Simulation summary

Sr6Pd2Zn (P-31m) by r2SCAN -> reflectance trough wavelength 400 nm, reflectivity at the dip 30 %
hexagonal CuPdSr (No. 187) by r2SCAN -> ρλ along the worst axis 34.2 ×10⁻¹⁶ Ω m²
Mg2PdAl (P63/mmc) by r2SCAN -> G-modulus 45.8 GPa, elastic modulus 116 GPa, Poisson ratio (ν) 0.26, theoretical density 4.20 g/cm³, B 78.4 GPa, universal anisotropy factor A$_U$ 0.15
rhombohedral Ge$_2$Li$_2$SrZn$_2$ (No. 166) by r2SCAN -> ratio of absorption cross-section to particle volume for a small sphere suspended in water at wavelengths of 400 to 700 nm 11 μm²/μm³, ratio of absorption cross-section to particle volume for a small sphere suspended in water at wavelengths of 700 to 1350 nm 3.9 μm²/μm³
Ba8Au2Ge (Cm) by r2SCAN -> Ge-site V$_{zz}$ 3.37 ×10²¹ V/m², germanium electric field gradient (EFG) asymmetry parameter 0.09, abs(C$_Q$) for Ge 16.0 MHz, Ge NQR frequency ν$_{NQR}$ (highest line) 2.66 MHz
SrGeSe2 (Pmc21) by r2SCAN+rVV10 -> average electron effective mass 0.36 m_e
orthorhombic C$_6$H$_5$IO (No. 19) by r2SCAN+rVV10 -> volume per atom 12.0 Å³ per atom; vs expt.: volume = 12.66 Å³/atom (208 K, diffraction)
trigonal Cl$_6$InThTl (No. 163) by r2SCAN+rVV10 -> volume per atom 34.4 Å³ per atom